Relaxed structures from a DFT study of Nb on Dy's site in Dy2O3 (Ia-3)

They can include metastable forms and reference structures, such as a clean host or a free molecule. Learned potentials proposed many of the starting structures, and made any amorphous part.

A periodic cell (Dy63NbO96, charge -2, atomic moments summing to 2.9 μB), relaxed in r2SCAN:
160
Lattice="-10.5989 -10.5989 0 -10.5989 0 -10.5989 0 -10.5989 -10.5989" pbc="T T T"
Nb -21.115 -21.132 -21.079
O -12.08 -11.972 -20.133
O -14.853 -14.405 -19.828
O -17.277 -16.947 -19.696
Dy -12.89 -10.609 -18.576
Dy -13.591 -15.92 -18.535
Dy -15.9 -13.255 -18.209
Dy -10.585 -7.993 -18.236
O -17.275 -14.853 -17.389
O -14.53 -11.652 -17.398
O -9.229 -9.569 -17.36
O -16.967 -19.7 -17.279
O -14.847 -17.411 -17.257
O -11.645 -12.108 -17.261
O -19.699 -17.275 -16.944
O -14.405 -14.534 -16.941
O -12.09 -9.241 -16.928
Dy -15.89 -15.921 -15.902
Dy -10.599 -15.888 -15.905
Dy -18.569 -13.582 -15.889
Dy -13.253 -12.906 -15.905
Dy -10.604 -10.609 -15.901
Dy -5.33 -10.614 -15.907
Dy -7.96 -8.3 -15.9
Dy -10.604 -5.311 -15.902
Dy -13.185 -18.268 -15.813
O -14.513 -19.826 -14.897
O -17.4 -17.274 -14.853
O -12.098 -14.505 -14.856
O -14.4 -9.233 -14.859
O -9.105 -11.977 -14.85
O -11.601 -17.296 -14.511
O -16.949 -14.405 -14.527
O -14.86 -12.101 -14.527
O -9.568 -9.111 -14.518
O -11.647 -6.811 -14.529
O -14.522 -16.95 -14.388
O -19.832 -14.863 -14.4
O -9.223 -14.844 -14.404
O -11.976 -11.646 -14.396
O -6.706 -9.562 -14.403
Dy -15.907 -18.561 -13.6
Dy -10.602 -13.254 -13.595
Dy -13.598 -10.606 -13.254
Dy -2.911 -10.526 -13.294
Dy -18.21 -15.898 -13.249
Dy -12.899 -15.904 -13.249
Dy -8.303 -10.607 -13.249
Dy -12.913 -5.306 -13.25
Dy -10.688 -18.662 -12.934
Dy -15.908 -13.255 -12.904
Dy -5.284 -13.237 -12.912
Dy -10.607 -7.958 -12.908
O -9.25 -16.951 -12.099
O -14.533 -14.854 -12.092
O -17.263 -11.651 -12.099
O -6.681 -11.651 -12.099
O -11.977 -9.566 -12.103
O -9.234 -6.355 -12.104
O -11.649 -14.402 -11.972
O -9.561 -12.104 -11.971
O -14.85 -9.107 -11.98
O -4.264 -9.108 -11.986
O -6.357 -6.8 -11.972
O -11.654 -3.825 -11.968
O -11.955 -20.225 -11.941
O -20.154 -12.082 -11.946
O -3.802 -11.968 -11.652
O -12.104 -6.687 -11.651
O -12.119 -17.283 -11.64
O -17.4 -14.531 -11.644
O -6.801 -14.532 -11.643
O -14.398 -11.978 -11.648
O -9.11 -9.233 -11.643
Dy -8.014 -18.254 -10.601
Dy -10.604 -15.922 -10.614
Dy -13.254 -13.601 -10.599
Dy -18.584 -12.894 -10.6
Dy -7.953 -12.914 -10.599
Dy -15.905 -10.602 -10.603
Dy -10.606 -10.608 -10.603
Dy -5.287 -10.611 -10.616
Dy -13.256 -8.299 -10.603
Dy -2.642 -8.322 -10.594
Dy -7.955 -7.612 -10.601
Dy -10.61 -5.308 -10.599
Dy -5.303 -5.31 -10.604
Dy -13.234 -2.963 -10.599
O -9.112 -14.522 -9.552
O -12.096 -11.981 -9.565
O -17.367 -9.223 -9.573
O -6.811 -9.236 -9.559
O -14.404 -6.678 -9.555
O -9.109 -3.959 -9.577
O -3.82 -6.679 -9.548
O -11.641 -9.108 -9.253
O -9.568 -17.369 -9.219
O -14.863 -14.411 -9.23
O -16.934 -12.087 -9.241
O -6.356 -12.104 -9.226
O -1.13 -9.068 -9.178
O -9.559 -6.807 -9.236
O -11.98 -14.854 -9.099
O -9.237 -11.647 -9.105
O -14.527 -9.557 -9.112
O -3.954 -9.576 -9.099
O -6.68 -6.351 -9.108
O -11.981 -4.28 -9.111
O -9.194 -1.155 -9.046
Dy -10.611 -13.247 -8.279
Dy -15.902 -7.952 -8.285
Dy -5.307 -7.962 -8.3
Dy -10.61 -2.647 -8.307
Dy -8.297 -15.903 -7.952
Dy -18.25 -10.584 -7.997
Dy -12.919 -10.612 -7.958
Dy -8.298 -5.301 -7.957
Dy -2.996 -5.316 -7.953
Dy -7.625 -10.602 -7.941
Dy -10.603 -7.957 -7.617
Dy -5.316 -2.648 -7.62
O -14.545 -11.656 -6.806
O -9.244 -9.55 -6.789
O -11.965 -6.351 -6.785
O -1.372 -6.362 -6.805
O -6.673 -4.266 -6.801
O -9.562 -14.407 -6.668
O -11.669 -12.09 -6.668
O -6.343 -9.117 -6.681
O -4.261 -6.812 -6.672
O -9.543 -3.799 -6.684
O -12.12 -9.22 -6.431
O -9.1 -6.67 -6.354
O -3.815 -3.943 -6.354
O -6.827 -1.379 -6.375
O -6.802 -11.976 -6.343
Dy -13.255 -12.925 -5.3
Dy -5.302 -10.603 -5.304
Dy -7.949 -8.297 -5.304
Dy -2.645 -7.619 -5.309
Dy -5.307 -5.307 -5.3
Dy -7.952 -2.993 -5.31
Dy -10.686 -10.528 -5.216
O -6.799 -6.674 -4.252
O -1.507 -3.959 -4.261
O -9.133 -11.973 -4.244
O -9.483 -9.095 -3.933
O -6.342 -3.808 -3.932
O -4.258 -1.493 -3.939
O -11.991 -11.742 -3.792
O -6.653 -9.566 -3.805
O -3.931 -6.354 -3.808
Dy -10.596 -13.24 -2.956
Dy -5.31 -7.957 -2.991
Dy -8.304 -10.608 -2.633
Dy -7.626 -5.316 -2.637
O -3.93 -4.259 -1.5
O -6.361 -6.814 -1.367
O -9.097 -9.223 -1.116
Dy -5.31 -5.309 -0.001

A periodic cell (Dy63NbO96, charge -1, atomic moments summing to 2.3 μB), relaxed in r2SCAN:
160
Lattice="-10.5989 -10.5989 0 -10.5989 0 -10.5989 0 -10.5989 -10.5989" pbc="T T T"
O -12.114 -11.984 -20.11
O -14.85 -14.396 -19.828
O -17.267 -16.941 -19.694
Dy -13.589 -15.896 -18.555
Dy -12.887 -10.596 -18.569
Dy -15.895 -13.247 -18.204
Dy -10.595 -7.973 -18.231
O -17.268 -14.852 -17.39
O -14.527 -11.645 -17.391
O -9.222 -9.554 -17.376
O -16.941 -19.695 -17.267
O -14.853 -17.39 -17.268
O -11.635 -12.095 -17.253
O -19.694 -17.268 -16.941
O -14.397 -14.525 -16.944
O -12.083 -9.225 -16.928
Dy -13.247 -18.204 -15.895
Dy -15.894 -15.894 -15.894
Dy -18.555 -13.589 -15.896
Dy -13.246 -12.901 -15.9
Dy -10.596 -10.599 -15.898
Dy -7.948 -8.29 -15.897
O -14.396 -19.828 -14.85
O -17.39 -17.268 -14.852
O -12.092 -14.523 -14.854
O -14.401 -9.228 -14.854
O -9.099 -11.974 -14.848
O -11.645 -17.391 -14.527
O -16.944 -14.397 -14.525
O -14.853 -12.093 -14.523
O -9.55 -9.103 -14.518
O -11.64 -6.797 -14.525
O -14.525 -16.944 -14.397
O -19.828 -14.851 -14.396
O -9.228 -14.854 -14.4
O -11.97 -11.643 -14.395
O -6.672 -9.558 -14.401
Dy -15.896 -18.556 -13.588
Dy -10.599 -13.249 -13.59
Dy -18.204 -15.895 -13.247
Dy -12.901 -15.899 -13.246
Dy -13.59 -10.6 -13.249
Dy -8.292 -10.601 -13.247
Dy -2.966 -10.604 -13.225
Dy -12.907 -5.3 -13.249
Dy -10.595 -18.569 -12.888
Dy -15.899 -13.246 -12.901
Dy -5.3 -13.249 -12.908
Dy -10.597 -7.951 -12.905
O -11.984 -20.11 -12.114
O -9.225 -16.928 -12.083
O -14.523 -14.854 -12.092
O -17.253 -11.635 -12.096
O -6.68 -11.648 -12.095
O -11.969 -9.557 -12.095
O -9.223 -6.35 -12.098
O -11.643 -14.395 -11.97
O -20.11 -12.114 -11.984
O -9.557 -12.095 -11.969
O -14.847 -9.1 -11.974
O -4.27 -9.115 -11.972
O -6.344 -6.798 -11.97
O -11.644 -3.824 -11.976
O -12.096 -17.253 -11.636
O -17.391 -14.527 -11.645
O -6.797 -14.525 -11.64
O -14.395 -11.97 -11.643
O -3.824 -11.976 -11.644
O -9.102 -9.229 -11.64
O -12.095 -6.68 -11.648
Dy -7.973 -18.231 -10.595
Dy -10.599 -15.898 -10.596
Dy -13.248 -13.59 -10.599
Dy -18.569 -12.888 -10.595
Dy -7.951 -12.905 -10.597
Dy -15.898 -10.596 -10.598
Dy -10.599 -10.599 -10.599
Dy -5.3 -10.601 -10.599
Dy -13.247 -8.292 -10.601
Dy -2.628 -8.311 -10.602
Dy -7.949 -7.608 -10.598
Dy -10.599 -5.3 -10.601
Dy -5.299 -5.3 -10.599
Dy -13.224 -2.967 -10.604
O -12.095 -11.969 -9.557
O -17.376 -9.222 -9.554
O -6.803 -9.228 -9.555
O -14.4 -6.673 -9.558
O -3.806 -6.671 -9.553
O -9.102 -3.944 -9.562
O -9.103 -14.518 -9.55
O -9.553 -17.376 -9.222
O -14.854 -14.401 -9.228
O -16.928 -12.083 -9.225
O -6.35 -12.098 -9.224
O -11.64 -9.102 -9.229
O -1.084 -9.087 -9.216
O -9.555 -6.803 -9.228
O -11.974 -14.847 -9.099
O -9.229 -11.64 -9.102
O -3.944 -9.562 -9.102
O -14.518 -9.55 -9.103
O -6.674 -6.344 -9.105
O -11.972 -4.27 -9.115
O -9.216 -1.084 -9.087
Dy -10.6 -13.247 -8.292
Dy -5.298 -7.952 -8.297
Dy -15.898 -7.949 -8.29
Dy -10.602 -2.628 -8.311
Dy -18.231 -10.595 -7.973
Dy -12.905 -10.597 -7.951
Dy -8.297 -5.298 -7.951
Dy -2.993 -5.303 -7.951
Dy -8.29 -15.898 -7.949
Dy -7.608 -10.598 -7.949
Dy -10.598 -7.949 -7.608
Dy -5.302 -2.643 -7.609
O -14.525 -11.641 -6.797
O -9.228 -9.555 -6.803
O -11.97 -6.344 -6.798
O -1.37 -6.348 -6.802
O -6.673 -4.254 -6.8
O -9.557 -14.401 -6.673
O -11.648 -12.095 -6.68
O -6.344 -9.106 -6.674
O -4.254 -6.801 -6.673
O -9.553 -3.806 -6.671
O -12.098 -9.223 -6.35
O -6.797 -11.97 -6.344
O -9.105 -6.674 -6.344
O -3.808 -3.93 -6.346
O -6.801 -1.37 -6.348
Dy -13.249 -12.908 -5.301
Dy -10.601 -10.599 -5.3
Dy -5.3 -10.6 -5.299
Dy -7.951 -8.297 -5.298
Dy -2.643 -7.609 -5.302
Dy -10.599 -5.299 -5.3
Dy -5.303 -5.303 -5.303
Dy 0 -5.3 -5.299
Dy -7.951 -2.994 -5.303
Dy -5.298 -0.001 -5.299
O -9.114 -11.972 -4.27
O -6.801 -6.673 -4.253
O -1.504 -3.931 -4.257
O -9.562 -9.102 -3.944
O -6.345 -3.808 -3.93
O -4.257 -1.504 -3.931
O -11.976 -11.644 -3.824
O -6.671 -9.553 -3.806
O -3.93 -6.346 -3.808
Dy -10.604 -13.225 -2.967
Dy -5.303 -7.951 -2.994
Dy -8.311 -10.602 -2.628
Dy -7.609 -5.301 -2.643
O -3.93 -4.257 -1.504
O -6.347 -6.802 -1.37
O -9.087 -9.216 -1.084
Dy -5.299 -5.299 -0.001
Nb -0.004 -0.004 -0.004

A periodic cell (Dy63NbO96, charge +1, atomic moments summing to 0.8 μB), relaxed in r2SCAN:
160
Lattice="-10.5989 -10.5989 0 -10.5989 0 -10.5989 0 -10.5989 -10.5989" pbc="T T T"
O -11.982 -11.89 -20.26
O -14.843 -14.389 -19.833
O -17.282 -16.952 -19.707
Dy -13.587 -15.892 -18.551
Dy -12.889 -10.615 -18.555
Dy -15.904 -13.25 -18.208
Dy -10.575 -7.959 -18.217
O -17.277 -14.854 -17.393
O -14.519 -11.643 -17.407
O -9.23 -9.565 -17.39
O -16.952 -19.707 -17.282
O -14.854 -17.394 -17.277
O -11.647 -12.098 -17.298
O -19.706 -17.283 -16.952
O -12.1 -9.23 -16.991
O -14.407 -14.528 -16.949
Dy -13.25 -18.208 -15.904
Dy -15.899 -15.9 -15.899
Dy -18.551 -13.587 -15.891
Dy -13.253 -12.913 -15.903
Dy -10.603 -10.6 -15.895
Dy -7.95 -8.296 -15.891
Dy -10.598 -5.3 -15.897
O -17.394 -17.277 -14.854
O -12.099 -14.532 -14.856
O -9.111 -11.971 -14.857
O -14.398 -9.23 -14.856
O -14.39 -19.834 -14.844
O -11.643 -17.408 -14.519
O -16.949 -14.407 -14.527
O -14.856 -12.1 -14.531
O -9.562 -9.106 -14.528
O -11.643 -6.796 -14.529
O -14.527 -16.95 -14.407
O -9.23 -14.857 -14.398
O -19.833 -14.844 -14.389
O -11.975 -11.647 -14.414
O -6.668 -9.555 -14.402
Dy -15.891 -18.552 -13.587
Dy -10.603 -13.25 -13.59
Dy -12.912 -15.903 -13.253
Dy -18.208 -15.904 -13.25
Dy -13.59 -10.603 -13.25
Dy -8.294 -10.599 -13.248
Dy -2.98 -10.623 -13.239
Dy -12.902 -5.306 -13.247
Dy -10.614 -18.555 -12.889
Dy -15.902 -13.254 -12.912
Dy -5.306 -13.248 -12.902
Dy -10.599 -7.95 -12.903
O -9.23 -16.992 -12.101
O -14.532 -14.857 -12.099
O -17.298 -11.647 -12.098
O -6.67 -11.636 -12.092
O -11.973 -9.555 -12.096
O -9.227 -6.341 -12.086
O -11.889 -20.263 -11.98
O -11.647 -14.415 -11.975
O -9.555 -12.097 -11.972
O -14.857 -9.112 -11.97
O -4.205 -9.097 -11.968
O -6.341 -6.8 -11.968
O -11.633 -3.807 -11.967
O -20.261 -11.981 -11.89
O -12.098 -17.299 -11.647
O -17.408 -14.52 -11.642
O -6.796 -14.529 -11.643
O -14.414 -11.975 -11.647
O -3.808 -11.968 -11.633
O -9.102 -9.225 -11.643
O -12.092 -6.669 -11.636
Dy -7.958 -18.217 -10.575
Dy -10.6 -15.895 -10.603
Dy -13.25 -13.591 -10.602
Dy -18.555 -12.889 -10.615
Dy -7.949 -12.903 -10.599
Dy -15.895 -10.603 -10.6
Dy -10.599 -10.6 -10.598
Dy -5.303 -10.595 -10.597
Dy -13.248 -8.294 -10.599
Dy -2.642 -8.309 -10.583
Dy -7.948 -7.608 -10.595
Dy -10.597 -5.303 -10.595
Dy -5.299 -5.301 -10.598
Dy -13.239 -2.979 -10.622
O -9.106 -14.528 -9.561
O -12.096 -11.973 -9.554
O -17.39 -9.23 -9.564
O -6.783 -9.223 -9.55
O -14.402 -6.668 -9.555
O -3.79 -6.679 -9.555
O -9.1 -3.899 -9.551
O -0.936 -9.217 -9.307
O -9.564 -17.39 -9.23
O -14.857 -14.399 -9.229
O -16.993 -12.101 -9.23
O -6.341 -12.086 -9.227
O -11.643 -9.102 -9.225
O -9.551 -6.783 -9.223
O -9.309 -0.934 -9.219
O -11.971 -14.857 -9.111
O -9.225 -11.644 -9.101
O -14.528 -9.562 -9.106
O -3.9 -9.551 -9.1
O -6.666 -6.342 -9.098
O -11.968 -4.206 -9.097
Dy -10.599 -13.249 -8.294
Dy -15.892 -7.95 -8.296
Dy -5.295 -7.945 -8.285
Dy -10.584 -2.643 -8.309
Dy -18.217 -10.575 -7.958
Dy -8.296 -15.892 -7.95
Dy -12.904 -10.599 -7.949
Dy -7.607 -10.595 -7.947
Dy -8.286 -5.295 -7.945
Dy -2.99 -5.294 -7.948
Dy -10.595 -7.948 -7.608
Dy -5.307 -2.647 -7.611
O -14.529 -11.644 -6.795
O -9.223 -9.551 -6.783
O -1.364 -6.354 -6.808
O -11.968 -6.342 -6.8
O -6.67 -4.248 -6.79
O -9.555 -14.403 -6.668
O -11.636 -12.092 -6.669
O -6.341 -9.099 -6.666
O -4.249 -6.791 -6.67
O -9.556 -3.79 -6.678
O -6.808 -1.365 -6.354
O -6.799 -11.968 -6.341
O -12.086 -9.227 -6.341
O -9.098 -6.666 -6.342
O -3.804 -3.921 -6.344
Dy -13.248 -12.902 -5.306
Dy -10.595 -10.598 -5.303
Dy -5.299 -10.599 -5.298
Dy -7.944 -8.286 -5.295
Dy -2.647 -7.611 -5.306
Dy -10.599 -5.301 -5.299
Dy -5.298 -5.298 -5.298
Dy -7.948 -2.99 -5.294
Dy -5.3 -0.001 -5.299
O -9.097 -11.968 -4.206
O -6.791 -6.67 -4.248
O -1.491 -3.916 -4.245
O -9.551 -9.1 -3.9
O -6.344 -3.804 -3.921
O -4.245 -1.491 -3.916
O -11.967 -11.633 -3.807
O -6.678 -9.555 -3.79
O -3.921 -6.344 -3.804
Dy -10.622 -13.239 -2.98
Dy -5.294 -7.948 -2.99
Dy -8.309 -10.583 -2.643
Dy -7.611 -5.306 -2.647
O -3.916 -4.245 -1.491
O -6.354 -6.808 -1.364
O -9.216 -9.308 -0.936
Dy -5.299 -5.298 0
Nb 0.001 0 0.001

A periodic cell (Dy31NbO48, charge +2), relaxed in HSE06:
80
Lattice="0 0 -10.5989 0 10.5989 0 10.5989 0 0" pbc="T T T"
Dy 7.952 2.28 -10.577
Dy 2.657 3 -10.553
O 9.259 9.342 -9.784
O 3.828 1.379 -9.564
O 6.826 3.917 -9.566
O 1.496 6.723 -9.564
O 9.784 1.336 -9.345
O 1.256 9.784 -9.262
O 1.036 3.829 -9.223
O 6.349 6.817 -9.246
O 4.18 9.1 -9.238
O 6.723 1.037 -9.105
O 3.923 4.251 -9.099
O 9.234 6.416 -9.104
Dy 5.32 2.66 -8.288
Dy 0.022 7.955 -8.323
Dy 7.613 5.318 -7.95
Dy 8.316 10.574 -7.957
Dy 2.998 0.047 -7.943
Dy 2.311 5.321 -7.941
Dy 0.046 2.659 -7.602
Dy 5.279 7.948 -7.618
O 1.378 1.038 -6.772
O 9.241 4.248 -6.82
O 3.918 6.354 -6.79
O 6.68 9.563 -6.83
O 4.25 1.502 -6.677
O 6.354 3.812 -6.682
O 1.034 6.827 -6.685
O 9.561 9.102 -6.727
O 9.1 1.363 -6.421
O 6.786 6.679 -6.357
O 3.78 9.242 -6.353
O 1.501 3.924 -6.35
Dy 5.298 0 -5.302
Dy 10.597 0 -5.301
Dy 2.66 2.313 -5.28
Dy 7.946 2.983 -5.322
Dy 5.298 5.299 -5.302
Dy 10.598 5.3 -5.302
Dy 2.65 7.614 -5.282
Dy 7.938 8.286 -5.324
O 6.817 1.355 -4.25
O 9.095 6.674 -4.254
O 3.81 3.919 -4.246
O 1.496 9.235 -4.186
O 1.037 1.496 -3.877
O 9.562 3.771 -3.92
O 4.243 6.787 -3.922
O 6.346 9.096 -3.927
O 3.915 1.035 -3.773
O 6.679 4.244 -3.815
O 1.354 6.35 -3.784
O 9.219 9.56 -3.832
Dy 5.318 2.651 -2.988
Dy 10.551 7.941 -3
Dy 2.982 5.281 -2.653
Dy 8.285 5.277 -2.662
Dy 7.6 10.55 -2.66
Dy 2.277 0.021 -2.646
Dy 10.573 2.644 -2.284
Dy 5.276 7.939 -2.315
O 1.362 4.181 -1.501
O 6.673 6.347 -1.505
O 3.874 9.562 -1.499
O 6.416 1.497 -1.366
O 4.247 3.781 -1.359
O 9.559 6.769 -1.381
O 9.341 0.814 -1.339
O 0.816 9.259 -1.261
O 9.102 3.874 -1.04
O 3.77 6.682 -1.038
O 6.768 9.22 -1.041
O 1.336 1.257 -0.816
Nb 0 0 -0.002
Dy -0.001 5.3 -0.002
Dy 5.298 5.299 -0.003
Dy 7.941 7.601 -0.05
Dy 2.641 8.319 -0.028
Dy 5.298 10.598 -0.002

A periodic cell (Dy31NbO48, charge +1, net moment 1 μB), relaxed in HSE06 with forces of up to 0.13 eV/Å left:
80
Lattice="0 0 -10.5989 0 10.5989 0 10.5989 0 0" pbc="T T T"
Dy 7.962 2.286 -10.579
Dy 2.638 2.98 -10.578
O 9.222 9.318 -9.686
O 3.811 1.375 -9.562
O 6.811 3.926 -9.56
O 1.493 6.702 -9.563
O 9.681 1.375 -9.318
O 1.036 3.82 -9.229
O 6.348 6.818 -9.242
O 4.198 9.105 -9.238
O 1.276 9.692 -9.233
O 6.695 1.042 -9.103
O 3.916 4.249 -9.107
O 9.232 6.399 -9.104
Dy 5.308 2.657 -8.292
Dy 0.017 7.971 -8.319
Dy 2.972 0.027 -7.96
Dy 7.612 5.317 -7.955
Dy 8.312 10.58 -7.97
Dy 2.307 5.317 -7.948
Dy 0.018 2.644 -7.626
Dy 5.281 7.955 -7.62
O 1.367 1.044 -6.787
O 9.235 4.25 -6.818
O 3.919 6.354 -6.793
O 6.673 9.559 -6.818
O 4.241 1.498 -6.682
O 6.347 3.811 -6.679
O 1.036 6.818 -6.679
O 9.555 9.103 -6.701
O 9.097 1.367 -6.399
O 1.491 3.924 -6.357
O 6.787 6.679 -6.354
O 3.78 9.242 -6.354
Dy 5.296 0.003 -5.303
Dy 10.595 0.004 -5.303
Dy 2.649 2.315 -5.289
Dy 7.948 2.986 -5.316
Dy 5.296 5.303 -5.302
Dy 10.595 5.302 -5.302
Dy 2.641 7.62 -5.289
Dy 7.941 8.29 -5.314
O 3.805 3.926 -4.251
O 6.81 1.364 -4.25
O 9.1 6.681 -4.247
O 1.493 9.239 -4.206
O 1.034 1.502 -3.903
O 9.553 3.787 -3.925
O 4.243 6.794 -3.926
O 6.349 9.107 -3.923
O 3.919 1.045 -3.787
O 6.671 4.251 -3.811
O 1.356 6.355 -3.787
O 9.223 9.563 -3.819
Dy 5.309 2.65 -2.984
Dy 10.571 7.961 -2.979
Dy 2.978 5.287 -2.65
Dy 8.283 5.29 -2.656
Dy 2.278 0.027 -2.634
Dy 7.618 10.579 -2.644
Dy 10.574 2.636 -2.285
Dy 5.283 7.948 -2.314
O 1.359 4.207 -1.499
O 6.674 6.356 -1.498
O 3.896 9.563 -1.502
O 9.312 0.916 -1.373
O 6.392 1.5 -1.366
O 4.243 3.788 -1.362
O 9.555 6.786 -1.375
O 0.911 9.23 -1.287
O 9.096 3.902 -1.042
O 3.778 6.68 -1.045
O 6.779 9.23 -1.043
O 1.367 1.287 -0.916
Dy 5.295 0.004 -0.003
Nb 10.596 0.004 -0.003
Dy 5.295 5.303 -0.003
Dy 10.594 5.302 -0.003
Dy 7.954 7.626 -0.027
Dy 2.627 8.32 -0.025

A periodic cell (Dy31NbO48, net moment 2 μB), relaxed in HSE06 with forces of up to 0.11 eV/Å left:
80
Lattice="0 0 -10.5989 0 10.5989 0 10.5989 0 0" pbc="T T T"
Dy 7.962 2.291 -10.584
Dy 2.628 2.971 -10.583
O 3.812 1.373 -9.561
O 6.805 3.93 -9.553
O 1.5 6.683 -9.562
O 9.164 9.292 -9.632
O 9.577 1.458 -9.262
O 1.038 3.816 -9.227
O 6.351 6.815 -9.24
O 4.23 9.105 -9.232
O 1.329 9.627 -9.196
O 6.675 1.04 -9.098
O 3.922 4.251 -9.103
O 9.233 6.377 -9.104
Dy 5.303 2.653 -8.292
Dy 0.016 7.978 -8.329
Dy 2.971 0.018 -7.97
Dy 7.612 5.311 -7.955
Dy 8.319 10.596 -7.975
Dy 2.304 5.305 -7.95
Dy 0.008 2.629 -7.632
Dy 5.291 7.956 -7.615
O 1.37 1.039 -6.787
O 9.233 4.249 -6.813
O 3.925 6.347 -6.8
O 6.673 9.558 -6.812
O 4.247 1.5 -6.676
O 6.348 3.804 -6.674
O 1.04 6.813 -6.682
O 9.564 9.1 -6.694
O 9.102 1.369 -6.361
O 3.784 9.236 -6.356
O 1.498 3.924 -6.348
O 6.794 6.674 -6.349
Dy 5.297 -0.001 -5.301
Dy 10.597 0 -5.301
Dy 2.646 2.303 -5.292
Dy 7.953 2.986 -5.307
Dy 5.297 5.298 -5.303
Dy 10.597 5.3 -5.303
Dy 2.644 7.611 -5.295
Dy 7.951 8.295 -5.314
O 3.801 3.924 -4.253
O 9.097 6.674 -4.255
O 6.811 1.362 -4.249
O 1.493 9.23 -4.244
O 1.034 1.499 -3.909
O 9.558 3.786 -3.923
O 4.25 6.793 -3.93
O 6.35 9.098 -3.928
O 3.923 1.041 -3.79
O 6.671 4.252 -3.805
O 1.362 6.348 -3.791
O 9.226 9.558 -3.815
Dy 5.307 2.643 -2.989
Dy 10.591 7.969 -2.971
Dy 8.292 5.291 -2.653
Dy 2.277 0 -2.63
Dy 2.984 5.289 -2.648
Dy 7.626 10.583 -2.634
Dy 10.578 2.62 -2.275
Dy 5.291 7.947 -2.312
O 1.364 4.219 -1.5
O 6.675 6.348 -1.502
O 3.923 9.56 -1.505
O 9.267 0.972 -1.408
O 6.365 1.493 -1.371
O 4.244 3.782 -1.365
O 9.557 6.783 -1.377
O 1.02 9.14 -1.342
O 1.432 1.306 -0.971
O 9.097 3.916 -1.04
O 3.793 6.667 -1.049
O 6.785 9.224 -1.044
Nb -0.001 0 -0.002
Dy 5.299 -0.001 -0.002
Dy -0.001 5.3 -0.003
Dy 5.299 5.298 -0.003
Dy 7.968 7.627 -0.019
Dy 2.634 8.307 -0.023

A periodic cell (Dy31NbO48, charge -1, net moment 3 μB), relaxed in HSE06:
80
Lattice="0 0 -10.5989 0 10.5989 0 10.5989 0 0" pbc="T T T"
Dy 2.624 2.963 -10.593
O 3.813 1.374 -9.556
O 6.799 3.925 -9.56
O 1.497 6.666 -9.562
O 9.092 9.223 -9.534
O 9.532 1.502 -9.228
O 1.044 3.814 -9.227
O 6.35 6.805 -9.236
O 4.257 9.11 -9.228
O 6.665 1.039 -9.103
O 3.929 4.256 -9.099
O 9.225 6.341 -9.112
O 1.371 9.534 -9.099
Dy 5.302 2.648 -8.296
Dy 10.597 7.979 -8.317
Dy 2.962 0.006 -7.976
Dy 8.313 0 -7.982
Dy 2.305 5.304 -7.954
Dy 7.612 5.298 -7.962
Dy 0.006 2.625 -7.638
Dy 5.3 7.958 -7.617
O 1.373 1.045 -6.787
O 9.232 4.248 -6.807
O 3.93 6.348 -6.801
O 6.672 9.557 -6.801
O 4.254 1.502 -6.671
O 6.347 3.799 -6.67
O 1.039 6.799 -6.676
O 9.559 9.101 -6.668
O 6.798 6.668 -6.35
O 3.793 9.233 -6.353
O 9.108 1.372 -6.344
O 1.501 3.93 -6.346
Dy -0.001 0 -5.301
Dy 5.298 0 -5.302
Dy 2.646 2.306 -5.298
Dy 7.958 2.985 -5.3
Dy 5.298 5.299 -5.302
Dy 10.598 5.299 -5.302
Dy 2.638 7.612 -5.305
Dy 7.951 8.293 -5.306
O 6.803 1.365 -4.25
O 3.799 3.931 -4.254
O 9.095 6.668 -4.258
O 1.489 9.226 -4.26
O 1.038 1.498 -3.936
O 9.557 3.799 -3.928
O 4.249 6.799 -3.934
O 6.342 9.096 -3.932
O 3.924 1.04 -3.802
O 6.667 4.25 -3.803
O 1.365 6.351 -3.796
O 9.223 9.554 -3.817
Dy 5.296 2.639 -2.988
Dy 10.59 7.974 -2.966
Dy 2.283 0.001 -2.621
Dy 2.985 5.3 -2.643
Dy 8.292 5.294 -2.65
Dy 7.635 10.591 -2.627
Dy 0 2.62 -2.288
Dy 5.295 7.951 -2.307
O 9.223 1.068 -1.508
O 1.372 4.258 -1.492
O 6.668 6.342 -1.506
O 3.932 9.56 -1.501
O 6.339 1.49 -1.375
O 4.247 3.794 -1.368
O 9.553 6.783 -1.377
O 1.068 9.093 -1.377
O 1.501 1.373 -1.067
O 9.1 3.932 -1.041
O 3.798 6.673 -1.044
O 6.782 9.224 -1.048
Dy 5.298 0 -0.002
Dy 7.978 2.284 -0.003
Dy -0.001 5.299 -0.002
Dy 5.298 5.299 -0.002
Dy 7.972 7.635 -0.011
Dy 2.619 8.314 -0.001
Nb 10.594 10.595 -0.006
